Calculated properties

Within optPBE-vdW, a (10-10)-oriented slab of Nb6CN2 (around 9 Å in thickness, indices relative to the ordered structure's axes, outermost Nb exchanged for Ta) is found to have a theoretical band gap of 0.00 eV.

BaPd2Zn2 (Fmmm) was studied in r2SCAN, where its theoretical band gap equals 0.00 eV.

Within PBEsol, Hg3Zn3Se3STe2 (Cm, No. 8) is found to have a theoretical band gap of 0.00 eV.

Within HSE06, the (100) facet of V5Ir (Cmmm, No. 65) (6.4 Å slab) is found to have a theoretical band gap of 0.00 eV.

Within N12-SX, BeCd4SSe4 (R3m, No. 160) is found to have a theoretical band gap of 1.83 eV.

The (100) facet of TiIr2Ga (I4/mmm, No. 139) (6.1 Å slab) was studied in WC, where its theoretical band gap equals 0.00 eV.

The (100) facet of Ba2Sr3Pd (Immm, No. 71) (11.0 Å slab) was studied in HSEsol, where its theoretical band gap equals 0.00 eV.

Within r2SCAN+rVV10+SOC, the (10-11) facet of HfV6Sn6 (P6/mmm, No. 191) (8.3 Å slab) is found to have a theoretical band gap of 0.00 eV.

Cs2KNiF6 (Fm-3m) was studied in WC, where its theoretical band gap equals 0.00 eV.

Within GW (G0W0@HSE06), BaSrPbS4 (P21/m, No. 11) is found to have a theoretical band gap of 2.78 eV.

The (11-20) facet of Cu6InSn (P-6m2, No. 187) (13.6 Å slab) was studied in HISS, where its theoretical band gap equals 0.00 eV.

Within HSE06, a (110)-oriented slab of Fr2Se (thickness ~15 Å, Cs replacing the outermost Fr atoms) is found to have a theoretical band gap of 2.10 eV.

Within r2SCAN+D3(BJ), the (001) surface of RhNbO4 (P2/c) (5.1 Å film) is found to have a theoretical band gap of 0.71 eV.

Ga2Al2PSb3 (Pmm2) was studied in HSEsol, where its theoretical band gap equals 0.78 eV.

FeNi3P2 (C2/c) was studied in HSE06, where its theoretical band gap equals 0.00 eV.

Within HSE06, ZrWAg (P4/nmm, No. 129) is found to have a theoretical band gap of 0.00 eV.

In experiments on VO2 (monoclinic M), the band gap is 0.7 eV (approximate, insulating low-temperature phase). rutile VO2 (P42/mnm) was studied in r2SCAN, where its theoretical band gap equals 0.00 eV.

The (100) facet of Pd2PtSn2 (Cmc21, No. 36) (8.6 Å slab) was studied in HSE06, where its theoretical band gap equals 0.00 eV.

Within HSEsol, the (100) facet of CaPtAl (Pnma, No. 62) (14.2 Å slab) is found to have a theoretical band gap of 0.00 eV.

Within HSE06, the (100) surface of Fe3Pt (I4/mmm) (3.7 Å film) is found to have a theoretical band gap of 0.00 eV.

Within rev-vdW-DF2, SbBO3 (P-1, No. 2) is found to have a theoretical band gap of 2.95 eV.

Within HSE06, the (010) facet of LiFeAl2O6 (C2/m, No. 12) (16.8 Å slab) (remark: not the ground state) is found to have a theoretical band gap of 2.71 eV.

The (10-11) facet of IrCo (R-3m, No. 166) (4.5 Å slab) was studied in HSE06, where its theoretical band gap equals 0.00 eV.

Within LDA, SiCN2 (Pmn21, No. 31) is found to have a theoretical band gap of 1.55 eV.

Within PBEsol, Sr4MgZnSb4 (Cm) is found to have a theoretical band gap of 0.56 eV.

The (11-20) facet of Y2Cu2GeSn (P3m1, No. 156) (8.7 Å slab) was studied in HISS, where its theoretical band gap equals 0.00 eV.

Within HISS, the (100) facet of ZrAuAl2 (Cmcm, No. 63) (10.2 Å slab) is found to have a theoretical band gap of 0.00 eV.

In the lab, bulk Cd4HgTe5 (alloy, F-43m) shows a band gap of 1.05 eV (300 K, optical transmission). The (100) surface of Cd4HgTe5 (I-4m2) (6.9 Å film) was studied in r2SCAN, where its theoretical band gap equals 1.56 eV.

The (100) facet of SrLaAgSe3 (P21/m, No. 11) (15.3 Å slab) was studied in WC, where its theoretical band gap equals 1.29 eV.

A (100) film of IrPTe (about 10 Å thick (on the ordered crystal's own axes), with S for the outermost Te) was studied in LDA, where its theoretical band gap equals 0.00 eV.

Within HSE06, Sc3HfCu2 (P4/mmm) is found to have a theoretical band gap of 0.00 eV.

Within HSE06, Ba4AgGe (C2/c, No. 15) is found to have a theoretical band gap of 0.00 eV.